DFT results

HfTaNbC<sub>3</sub> [P-3m1] by MS-B86bl => formation energy -0.74 eV/atom
TaNb3As2P2 [Cm], -3.6% biaxial strain in the (001) plane by MACE-MPA-0 (machine-learned potential) => volume 15.8 Å³/atom
Li-Ce-Bi compound Li₃CeBi₂ [P3̄m1], +0.75% equibiaxial strain in (101̄0) by r2SCAN+SOC => largest spin moment on one atom 1.018 μB, largest orbital moment on one atom, in size 0.228 μB
HfAg<sub>2</sub> [P6/mmm], in the unit cell of HfCu<sub>2</sub> by LDA => density of states within about 0.2 eV of the Fermi level 0.458 states/eV per atom, mean Fermi velocity 5.939 10⁵ m/s
ordered GaP<sub>0.4</sub>Sb<sub>0.6</sub> [I-4m2] by PET-OMat-S+D3(BJ) (machine-learned potential) => bulk modulus 60 GPa
Li2In2TeSe3 [C2] by r2SCAN => lowest optical phonon at the zone centre (negative if imaginary) 58.56 cm⁻¹
Y4InGaN6 [P2/m] by PET-OMat-S (machine-learned potential) => bulk modulus 156 GPa
Sc<sub>2</sub>GaN<sub>3</sub> [C2/m] by PBEsol => mean distance from the Ga site to its 6 nearest neighbours 2.172 Å
SrAu2Ga [C2/m], on the lattice of SrCu2Ga by PBEsol (remark: without LO-TO splitting) => highest zone-center phonon 229 cm-1
NbCrN [P4/nmm] by MACE-MPA-0 (machine-learned potential) => volume 11.3 Å³/atom [lab value: volume = 11.36 Å³/atom (diffraction)]
CaLuGaSi [Amm2] by PET-MAD-S 1.6 (machine-learned potential) => shear modulus (Hill average) 44.37 GPa, Young's modulus (Hill average) 107.4 GPa, Poisson's ratio (Hill average) 0.210, longitudinal speed of sound in a polycrystal 4.587 km/s, transverse speed of sound in a polycrystal 2.779 km/s, elastic Debye temperature 323.4 K
Ge<sub>3</sub>SeTe<sub>2</sub> [P3m1], +2.4% isotropic strain within the (0001) plane by LDA => calculated band gap 0.44 eV